Simulation summary

## Ta$_2$TiN$_3$ [P$\bar{6}$]
PET-OMat-S (machine-learned potential) results
elastic constant C$_{44}$: 159.3 GPa

## SrAgAs [P6$_3$/mmc]
DFT-r2SCAN results
elastic constant C$_{44}$: 29.45 GPa
Poisson's ratio (Hill): 0.240
longitudinal wave speed c$_L$ in a polycrystal: 4.132 km/s
S-wave velocity of the polycrystalline material: 2.416 km/s
elastic-constant Debye temperature T$_D$: 272.9 K
measured: Debye temperature = 220 K (single crystal, calorimetric, low-temperature Cp/T fit with T^3 and T^5 terms)

## HfCoPt6 [P4/mmm]
SevenNet-l3i5 (machine-learned potential) results
elastic constant C$_{44}$: 97.44 GPa
highest phonon frequency at q = 0 for the cell used in the calculation: 224.9 cm-1
Poisson's ratio (Hill): 0.351
longitudinal wave speed c$_L$ in a polycrystal: 4.266 km/s
S-wave velocity of the polycrystalline material: 2.042 km/s
elastic-constant Debye temperature T$_D$: 273.4 K

## ScHfH4 [R-3m]
PET-MAD-S 1.6 (machine-learned potential) results
elastic constant C$_{44}$: 54.19 GPa

## chalcopyrite cadmium tin arsenide [I$\bar{4}$2d]
PET-OMAD-S (machine-learned potential) results
elastic constant C$_{44}$: 33.05 GPa
Poisson's ratio (Hill): 0.302
longitudinal wave speed c$_L$ in a polycrystal: 3.918 km/s
S-wave velocity of the polycrystalline material: 2.086 km/s
elastic-constant Debye temperature T$_D$: 228.5 K
measured: transverse speed of sound = 2.06 km/s, Debye temperature = 234.4 K (T to 0 K)

## Cs$_2$LiInI$_6$ [P4/mmm]
PET-MAD-S 1.6 (machine-learned potential) results
elastic constant C$_{44}$: 5.62 GPa

## Ta$_4$WHfC$_6$ [P3m1]
PET-OMAD-S (machine-learned potential) results
elastic constant C$_{44}$: 209.9 GPa

## Au$_3$Cu$_3$In$_2$Sn [P3m1]
SevenNet-0 (machine-learned potential) results
remark: doubtful: it relaxed to a cell whose proportions differ from the given one's by over 8%
elastic constant C$_{44}$: 4.81 GPa

## RuNbMo$_2$O$_{10}$ [P4mm]
PET-OMat-S (machine-learned potential) results
elastic constant C$_{44}$: 43.59 GPa
Poisson's ratio (Hill): 0.296
longitudinal wave speed c$_L$ in a polycrystal: 6.216 km/s
S-wave velocity of the polycrystalline material: 3.348 km/s
elastic-constant Debye temperature T$_D$: 462.1 K

## β-silicon nitride, initially P63/m
MACE-MPA-0 (machine-learned potential) results
elastic constant C$_{44}$: 110.6 GPa
measured: C44 = 120 GPa (β, single crystal, single-crystal grains in sintered ceramic)

## CoNiSn2 [P-3m1]
MACE-MPA-0 (machine-learned potential) results
elastic constant C$_{44}$: 72.92 GPa
Poisson's ratio (Hill): 0.340
longitudinal wave speed c$_L$ in a polycrystal: 4.435 km/s
S-wave velocity of the polycrystalline material: 2.183 km/s
elastic-constant Debye temperature T$_D$: 281.7 K

## Pb$_2$TiVO$_6$ [P4/mmm]
PET-OMat-S (machine-learned potential) results
elastic constant C$_{44}$: 89.59 GPa

## Co$_2$CO [P$\bar{6}$m2]
SevenNet-0 (machine-learned potential) results
elastic constant C$_{44}$: 13.50 GPa
Poisson's ratio (Hill): 0.450

## FeNi$_2$ [I4/mmm]
EAM (force field) results
elastic constant C$_{44}$: 116.6 GPa
Poisson's ratio (Hill): 0.315
longitudinal wave speed c$_L$ in a polycrystal: 5.279 km/s
S-wave velocity of the polycrystalline material: 2.746 km/s
elastic-constant Debye temperature T$_D$: 409.6 K

## GaB3P4 [P-43m]
DFT-PBE results
elastic constant C$_{44}$: 126.2 GPa
Poisson's ratio (Hill): 0.171
Vickers hardness H$_V$ from an empirical formula: 16.69 GPa
longitudinal wave speed c$_L$ in a polycrystal: 9.051 km/s
S-wave velocity of the polycrystalline material: 5.702 km/s
elastic-constant Debye temperature T$_D$: 778.9 K

## GaAlNP [P3m1]
PET-OMat-S (machine-learned potential) results
elastic constant C$_{44}$: 42.78 GPa